First-principles data

At the PBE+SOC level, the (001) face of Ru (ruthenium) (space group #225) (3.7 Å thick film) (remark: doubtful) shows a mean density of states in a window of roughly ±0.2 eV centred on E_F of 1.758 states/eV per atom.

According to PET-OMat-S+D3(BJ) (machine-learned potential), La3LuN4 (space group #221) has a Debye temperature from elastic constants of 407.8 K.

At the DFT (PBE) level, Cu substituting for Ni in CoNiB2 (space group C2/m) (1 in 6) shows a mean density of states in a window of roughly ±0.4 eV centred on E_F of 0.429 states/eV per atom.

At the DFT-LDA level, the GeN4SiSn(010) surface (space group #11) (7.8 Å thick film) shows a mean nearest-neighbor separation of 1.769 Å, a film thickness (nucleus to nucleus) of 6.769 Å and a minimum distance between any two atoms of 1.627 Å.

According to DFT (PBEsol), the (10-10) surface of Sr4SSe3 (space group R-3m) (6.3 Å film) has an electron affinity of 3.2 eV.

Experimentally, bulk TiGe2 (Fddd) has a band gap of 0 eV (metallic, no gap). At the DFT-LDA level, the C54 titanium digermanide(001) surface (13.2 Å thick film) shows a calculated band gap of 0.0 eV.

According to DFT (PBEsol), a neutral Ta-on-W antisite (Ta_{W}) in C2TaW (space group #187) (relative to the pure elements, supercell of 32 atoms) has a defect formation energy of -1.1 eV.

According to r2SCAN+D3(BJ)-ATM, the ordered In0.25Ga0.25Al0.5N(100) surface (space group #82) (6.8 Å thick film) has a γ_surf of 3.1 J/m2.

When ZrNCl (R-3m) is measured, the smallest direct gap is 3.4 eV (at an unstated temperature, by optical absorption). According to optB88-vdW, beta-zirconium nitride chloride has a calculated smallest direct gap of 2.143 eV.

According to PET-MAD-S 1.6 (machine-learned potential), an Al-on-Ge substitution (Al_{Ge}) in GeLi2PbS4 (space group #121) (1 out of 4) has an energy of substitution of -1.4 eV.

According to MACE-MPA-0+D3(BJ) (machine-learned potential), Bi substituting for Te in wurtzite ZnTe (space group P63mc) (1 in 18) has an energy of substitution of 1.6 eV.

According to revTPSS, a neutral Ge vacancy (V_{Ge}) (site 4 of 6) in Ge6Si5Sn (space group #156) (relative to the pure elements, supercell of 36 atoms) (remark: doubtful: it includes the strain energy of another functional's geometry) has a defect formation energy of 2.7 eV.